Simulation summary

Q: What does PBE give for ordered Si<sub>0.5</sub>Ge<sub>0.25</sub>Sn<sub>0.25</sub> (space group P-4m2) (under uniaxial strain of +1.6% in the [110] direction, other dimensions fixed)?
A: The ΔE vs. the undeformed cell is 1.912 meV per atom and the uniaxial stress σ (positive in tension) is 1.639 GPa.

Task: estimate the PBEsol result for ordered Mo<sub>0.25</sub>W<sub>0.75</sub> (space group Fm-3m).
Answer: cell volume per atom 15.6 Å³/atom

Task: estimate the PBE+D3(BJ) result for Se<sub>5</sub>Te (space group C2) ((001)-plane biaxial strain: +2.4%).
Answer: directional harmonic mean hole mass ⟨1/m<sub>h</sub>*⟩⁻¹ 0.218 m0, ΔE vs. the undeformed cell 1.937 meV per atom and mean in-plane stress (negative in compression) 0.672 GPa

Task: estimate the LDA result for SnZrSe4 (space group I-4).
Answer: calculated minimum direct band gap 1.027 eV

Task: estimate the Stillinger-Weber (force field) result for a freestanding sheet of MoS<sub>3</sub>Se<sub>3</sub>W<sub>2</sub> (ε<sub>biax</sub> = +2% in plane).
Answer: ΔE vs. the undeformed cell 10.19 meV per atom and avg. in-plane σ<sub>2D</sub> (tension > 0) 2.624 N/m

Task: estimate the PBEsol result for Mg3ZnO4 (space group P-6m2).
Answer: lowest zone-centre optic mode frequency (negative when imaginary) 149.6 cm-1 and direction-averaged optical dielectric constant 3.388

Q: What does PBE give for O<sub>7</sub>ScSi<sub>2</sub>Y (space group C2) ((001)-plane biaxial strain: -0.5%)?
A: The ΔE vs. the undeformed cell is 0.507 meV per atom and the mean in-plane stress (negative in compression) is -1.094 GPa.

Task: estimate the rVV10 result for WNb3Se4Te4 (space group P3m1).
Answer: cell volume per atom 25.1 Å³/atom

Q: What does PBE+D3(BJ) give for Ga<sub>2</sub>In<sub>2</sub>Se<sub>3</sub>Te (space group P3m1) (shear strain of +3.6% between the [11-20] and [0001] directions)?
A: The average nearest-neighbour interatomic distance is 2.604 Å, the d<sub>min</sub>(Te–first shell) is 2.790 Å and the d<sub>max</sub> from Te to its first coordination shell is 2.794 Å.

Q: What does PET-OMat-S (machine-learned potential) give for cubic tin(IV) oxide (space group Pa-3)?
A: The cell volume per atom is 11.5 Å³/atom.
In the lab, SnO2 (P42/mnm) shows a volume of 11.91 Å³/atom (diffraction).

Task: estimate the HSE06@PBE result for LiNbO2 (space group P63/mmc) (at 4.5 GPa).
Answer: calculated band gap 2.44 eV

Task: estimate the PBEsol result for trichromium silicide (space group Fm-3m).
Answer: crystal density 6.807 g/cc, average nearest-neighbour interatomic distance 2.443 Å, cell length a 5.642 Å and average distance from the Cr site to its 8 nearest neighbors 2.443 Å
Measurements on Cr3Si (A15, Pm-3n) find a density of 6.52 g/cm³ (pycnometric).

Task: estimate the LDA result for Au3TaS2Te2 (space group Cmm2).
Answer: lowest zone-centre optic mode frequency (negative when imaginary) 34.81 cm-1

Q: What does PBEsol give for TiWAl (space group P-6m2) (at 5 GPa)?
A: The volumetric strain is -2.731 %.

Q: What does PBEsol give for Au<sub>3</sub>BiIn (space group P2/m) ((001)-plane biaxial strain: -1%)?
A: The calculated band gap is 0.00 eV.

Q: What does PET-OMat-S (machine-learned potential) give for CNNbTa (space group P3m1)?
A: The G<sub>H</sub> is 181.0 GPa, the Hill Young's modulus E<sub>H</sub> is 452.4 GPa, the C11 is 533.6 GPa, the C12 is 171.0 GPa, the C13 is 151.2 GPa and the C33 is 713.2 GPa.